Computed values

| Crystal | Symmetry | Method | Remark | Result | experimental value |
|---|---|---|---|---|---|
| Cr<sub>4</sub>CoGaGe<sub>2</sub> | No. 140 | r2SCAN | the magnetic order is undecided | largest atomic moment 3.09 μB; magnetisation 0.18 T; size of the spin polarisation at Fermi level 7 %; lead of parallel spins over the best other order -223 meV per magnetic atom | - |
| NpCoGa<sub>5</sub> | No. 123 | PBEsol | - | density 9.25 g/cm³; states at Fermi level 0.72 per eV per atom | - |
| IrAsP | No. 14 | r2SCAN | - | density 10.02 g/cm³; energy above competing phases -26 meV/atom; cohesive energy 5.18 eV/atom | - |
| LiIn2AlCl6 | Imm2 | HSE06 | - | theoretical band gap 3.5 eV | - |
| LuOsGe | No. 189 | r2SCAN | - | volume 18 Å³/atom | - |
| α-ruthenium(III) bromide | - | r2SCAN+rVV10 | - | volume 26 Å³/atom | RuBr3 (P63/mcm): volume = 26.69 Å³/atom (293 K, diffraction) |
| lead metagermanate (PbGeO<sub>3</sub>) | No. 163 | r2SCAN+rVV10 | - | net magnetic moment 0.0 μB/atom | - |
| NiTiTa<sub>2</sub>O<sub>8</sub> | No. 35 | PBE | - | density 7.29 g/cm³; energy above competing phases 39 meV/atom; cohesive energy 6.79 eV/atom | - |
| ThRhAs | No. 186 | PBE | - | formation energy -1.2 eV/atom | - |
| KSbB<sub>2</sub>O<sub>6</sub> | No. 9 | PBE | - | volume 13 Å³/atom | volume = 12.15 Å³/atom (293 K, diffraction) |
| W6Co16Si7 | Fm-3m | r2SCAN | - | states at Fermi level 0.77 per eV per atom | - |
| KZnSb2 | P4/nmm | r2SCAN+rVV10 | - | density 4.96 g/cm³; cohesive energy 2.38 eV/atom; states at Fermi level 0.218 per eV per atom | - |
| NaV<sub>2</sub>O<sub>4</sub> | No. 13 | r2SCAN+rVV10 | - | density 3.87 g/cm³; energy above competing phases 70 meV/atom; cohesive energy 5.75 eV/atom; states at Fermi level 0.26 per eV per atom | - |
| WIrB<sub>4</sub> | No. 187 | r2SCAN | - | bulk modulus 316 GPa | - |
| Mn<sub>2</sub>HfZrO<sub>6</sub> | No. 146 | HSE06 | - | theoretical least direct gap 4.59 eV | - |
| GdSbTe | No. 129 | r2SCAN | - | volume 29 Å³/atom | - |